{"formula": "Sr2Zn4AlInSi2", "sg": "C2", "xc": "PBEsol", "volume [Å³/atom]": 19.8}
{"formula": "rhombohedral Ga2Al5As4Sb3", "sg": "R3m", "xc": "N12", "formation energy [eV/atom]": -0.18}
{"formula": "hexagonal Ti3Co2Cu3", "sg": "P-62m", "xc": "PBEsol", "formation energy [eV/atom]": -0.23}
{"formula": "tetragonal CaZnAl6", "sg": "P4/mmm", "xc": "PBEsol", "phonon-limited resistivity at 300 K [μΩ cm]": 28.1}
{"formula": "WInO4", "sg": "Cmmm", "case": "+3% biaxial strain in the (001) plane", "xc": "PBEsol", "calculated band gap [eV]": 0.00}
{"formula": "tetragonal ordered Mg0.25Zn0.75ZrRh", "sg": "I4mm", "case": "-1.6% axial strain in the [001] direction", "xc": "MS0", "density of states within about 0.4 eV of the Fermi level [states/eV per atom]": 0.628}
{"formula": "rhombohedral Ti2AlC", "sg": "R-3m", "xc": "PBEsol", "density of states within about 0.2 eV of the Fermi level [states/eV per atom]": 0.369, "mean Fermi velocity [10⁵ m/s]": 3.969}
{"formula": "trigonal NbSSe", "sg": "P3m1", "xc": "r²SCAN+rVV10", "calculated band gap [eV]": 0.00}
{"formula": "Al6P3AsSb2", "sg": "P3m1", "xc": "PBEsol", "remark": "without LO-TO splitting", "highest zone-center phonon frequency [cm-1]": 428}
{"formula": "orthorhombic TaMo7", "sg": "Cmmm", "xc": "PBEsol", "formation energy [eV/atom]": -0.06}
{"formula": "MgHg3Te4", "sg": "P-43m", "xc": "optB86b-vdW", "highest zone-centre vibration of the computed cell [cm⁻¹]": 240.4}
{"formula": "tetragonal MgAg2SnS4", "sg": "P-42m", "case": "(001) biaxial strain, ε = -1%", "xc": "SOGGA", "volume [Å³/atom]": 22.8}
{"formula": "rock-salt ZnTe", "sg": "Fm-3m", "xc": "HSE06", "volume [Å³/atom]": 23.6, "lab value": "ZnTe (F-43m): volume 28.22 Å³/atom (diffraction)"}
{"formula": "rhombohedral CsLi2SbBr6", "sg": "R-3", "xc": "optB88-vdW", "volume [Å³/atom]": 34.5}
{"formula": "rhombohedral Hf2ZnN", "sg": "R-3m", "case": "(0001) biaxial strain, ε = +2.4%", "xc": "HSE06", "volume [Å³/atom]": 16.1}
{"formula": "orthorhombic ordered Zr1.5Ti0.5Pd", "sg": "Amm2", "xc": "TM", "volume [Å³/atom]": 18.8}
{"formula": "rhombohedral Pb3Ge2S3Se2", "sg": "R3m", "xc": "r²SCAN", "volume [Å³/atom]": 25.4}
{"formula": "rhombohedral PtNiSi4", "sg": "R-3m", "xc": "LDA", "volume [Å³/atom]": 14.3}
{"formula": "rhombohedral CSi13", "sg": "R3m", "xc": "rVV10", "remark": "doubtful: it includes the strain energy of another functional's geometry", "formation energy [eV/atom]": 0.14}
{"formula": "trigonal TaMoS3Te", "sg": "P3m1", "xc": "rev-vdW-DF2", "lowest optical phonon at the zone centre (negative if imaginary) [cm⁻¹]": 22.56}
{"formula": "SrMg3S4", "sg": "P4/mmm", "xc": "PET-OMat-S (machine-learned potential)", "formation energy [eV/atom]": -1.49}
{"formula": "cubic ordered Al0.75In0.25As", "sg": "P-43m", "xc": "LDA", "calculated smallest direct gap [eV]": 1.405}
{"formula": "cubic Sc6Sn2O", "sg": "Fm-3m", "xc": "r²SCAN", "density of states within about 0.2 eV of the Fermi level [states/eV per atom]": 1.230}
{"formula": "TiPt2S2Se4", "sg": "P3m1", "xc": "rVV10", "density of states within about 0.2 eV of the Fermi level [states/eV per atom]": 0.261, "shear modulus (Hill average) [GPa]": 25.08, "Young's modulus (Hill average) [GPa]": 63.41, "elastic constant C11 [GPa]": 135.3, "elastic constant C12 [GPa]": 44.03, "elastic constant C13 [GPa]": 26.76}